Calculated properties

La3Ga2 [I4/mmm] by PBEsol → density of states within about 0.2 eV of the Fermi energy 1.064 states/eV per atom, stiffness matrix element C11 46.05 GPa, stiffness matrix element C12 48.56 GPa, stiffness matrix element C13 34.56 GPa, stiffness matrix element C33 41.10 GPa, stiffness matrix element C44 28.07 GPa
orthorhombic V2O5 [Pmmn, #59], +0.5% biaxial strain in the (001) plane by r2SCAN → atomic volume 13 A^3/atom; vs lab value: unstrained V2O5 (Pmmn): volume = 12.80 Å³/atom (292 K, diffraction)
monoclinic Cu2CdSnSTe3 [Cm, #8], at 0.5 GPa by r2SCAN → largest Cu–ligand distance in the first coordination shell 2.282 Å, volumetric strain -0.912 %
GaCl2I [C2/m], at 6 GPa by HSE06+D3 (remark: without LO-TO splitting) → maximum zone-center phonon frequency (no LO-TO splitting) 436 cm⁻¹
tetragonal Hf4C3N [P4/mmm, #123] by HSE06 → density of states within about 0.2 eV of the Fermi energy 0.143 states/eV per atom
Sr3SSe2 [P-3m1], -0.5% uniaxial strain along [1-100] by PBEsol (remark: without LO-TO splitting) → maximum zone-center phonon frequency (no LO-TO splitting) 232 cm⁻¹
tetragonal Be2SSe [P-4m2, #115], +1.6% uniaxial strain along [110] by r2SCAN → energy relative to the unstrained structure 1.421 meV atom⁻¹, σ_uniaxial (tensile > 0) 1.880 GPa
trigonal CdZn5O6 [P31m, #157], on the lattice of MgZn5O6 by LDA → calculated band-gap energy 0.5 eV
trigonal ScAl2N3 [P3m1, #156], at 8 GPa by HSE12 → calculated lowest direct band-gap energy E_dir 4.662 eV
tetragonal Nb3TiMo4 [P4/mmm, #123] by HSE06 → lowest ω_opt(Γ) (< 0 if imaginary) 38.87 cm⁻¹
L12 FeCu3 [Pm-3m, #221] by r2SCAN (remark: not the ground state) → atomic volume 12 A^3/atom
half-Heusler TiPdGe by PBEsol → average electron effective mass 1.12 m0
trigonal MgTlO6Br [P312, #149] by WC (remark: doubtful: it includes the strain energy of another functional's geometry) → enthalpy of formation -0.5 eV per atom
MgZn2Sn2Se5 [R3m] by r2SCAN → density of states within about 0.2 eV of the Fermi energy 0.079 states/eV per atom
monoclinic Li2ScRhO4 [P2/m, #10] by optB88-vdW → enthalpy of formation -2.5 eV per atom
orthorhombic Nb2Pd3 [Immm, #71], -1.5% uniaxial strain along [010] by HSE06 → density of states within about 0.2 eV of the Fermi energy 0.561 states/eV per atom, energy relative to the unstrained structure 1.666 meV atom⁻¹, σ_uniaxial (tensile > 0) -2.427 GPa
orthorhombic PbHgSTe [Pmm2, #25] by PET-OMAD-S (machine-learned potential) → atomic volume 35 A^3/atom
trigonal SrBi2O6 [P-31m, #162] by HSE06 → calculated band-gap energy 2.8 eV; vs lab value: optical gap = 2.0 eV (diffuse reflectance)
SnGe3 [Imm2] by PBEsol → calculated band-gap energy 0.0 eV
triclinic CsKH2O2 [P1, #1] by DD-r2SCANH → calculated band-gap energy 7.3 eV
cubic LaSn3P4 [Pm-3m, #221] by LDA → atomic volume 22 A^3/atom
trigonal Mg2CdHgTe4 [P3m1, #156], +2% biaxial strain in the (0001) plane, other dimensions held by WC → calculated lowest direct band-gap energy E_dir 0.531 eV
In3Al2N2As3 [R3m] by SevenNet-l3i5 (machine-learned potential) (remark: without LO-TO splitting) → maximum zone-center phonon frequency (no LO-TO splitting) 600 cm⁻¹
Li2TiF6 [P-31m] by PET-MAD-S 1.6 (machine-learned potential) → atomic volume 10 A^3/atom; vs lab value: Li2TiF6 (P42/mnm): volume = 10.64 Å³/atom (diffraction)